Simulation summary

When Sn3SiC4 (P-43m) (-1.6% biaxial strain in the (001) plane) is calculated with DFT (LDA), the electron band mass is 0.44 m₀. We ran GFN1-xTB (tight binding) on AlB5P6 (Cm) (+1.6% uniaxial strain along [100], other dimensions held) and found that its electron band mass is 0.15 m₀. We ran DFT (PBE) on Ge4SSeTe2 (Pm) (+3.38% shear strain between [100] and [010]) (remark: doubtful: the gap is so narrow that the bands may be inverted) and found that its electron band mass is 0.31 m₀. When 3R-MoSe2 (under biaxial strain of +1.5% in the (0001) plane, other dimensions fixed) is calculated with rev-vdW-DF2 (remark: doubtful), the electron band mass is 0.77 m₀. In the lab, MoSe2 (1H monolayer, P63/mmc) shows an electron mass of 0.8 m_e (monolayer, temperature dependence of Shubnikov-de Haas oscillation amplitude). We ran PBE+D3(BJ) on W3MoS2Se6 (Pm) (+1.5% [010] uniaxial strain) (remark: doubtful) and found that its electron band mass is 0.72 m₀. We ran rev-vdW-DF2 on PbSnI4 (R-3m) and found that its electron band mass is 0.33 m₀. When Cd2Zn6SeS5Te2 (Cmm2) (+2% (001) biaxial strain) is calculated with PBE+D3, the electron band mass is 0.12 m₀. We ran TPSS on InGaAl4N6 (Cm) (-3% biaxial strain in the (010) plane) and found that its electron band mass is 0.25 m₀.